| compound | space group | system | functional | remark | CBM depth below vacuum [eV] | observed |
|---|---|---|---|---|---|---|
| orthorhombic germanium(II) selenide | - | nanosheet, 3-layer-thick film | r²SCAN+rVV10 | - | 3.62 | GeSe (Pnma): electron affinity = 4.27 eV (ionisation energy less the band gap) |
| (100) β-gallium sesquioxide surface | No. 12 | 6.0 Å thick film | HSE06@PBE | - | 4.40 | electron affinity = 4 eV (single crystal, (100) face, photoemission spectroscopy) |
| PbSb2Te4 | R-3m | sheet, 1 layer | rev-vdW-DF2 | - | 4.51 | - |
| rhombohedral BiSbTe3 | No. 160 | nanosheet, 3-layer-thick film | PBE+D3(BJ) | doubtful | 4.45 | - |
| (100) t-zirconium(IV) oxide surface | - | 5.4 Å thick film | PBE | - | 2.23 | ZrO2 (phase not stated): electron affinity = 2.4 eV |
| (11-20) rhombohedral Sn4GeSeTe4 surface | No. 160 | 6.5 Å thick film | WC | - | 4.09 | - |
| (110) monoclinic K3GaP2 surface | No. 15 | 7.3 Å thick film | PBE | - | 2.33 | - |
| trigonal MoSeTe | No. 164 | nanosheet, 3-layer-thick film | vdW-DF-cx | doubtful | 4.50 | - |
| (010) cotunnite-type calcium dihydride surface | No. 62 | 3.5 Å thick film | LDA | - | 2.36 | - |
| (100) tetragonal yttrium oxide fluoride surface | - | 9.5 Å thick film | r2SCAN | - | 0.87 | - |
| WO2 | - | sheet | PBE | - | 4.92 | - |
| (010) orthorhombic magnesium silicon arsenide surface | No. 33 | 4.2 Å thick film | PBE | - | 4.14 | - |
| (100) tetragonal In4GaPAs4 surface | No. 119 | 8.4 Å thick film | AM05 | - | 3.80 | - |
| (11-20) trigonal SnSi2Ge3 surface | No. 156 | H-terminated 4.0 Å slab | r2SCAN | - | 2.83 | - |
| Bi2Sb4Se6Te3 | - | sulfur incorporated on the selenium sublattice (next to 3 Sb) in a sheet, site fraction 1/12 | PBE | doubtful | 4.84 | - |
| 1T-hafnium(IV) sulfide | - | nanosheet, 1 ML | PBE+D3(BJ) | - | 5.12 | - |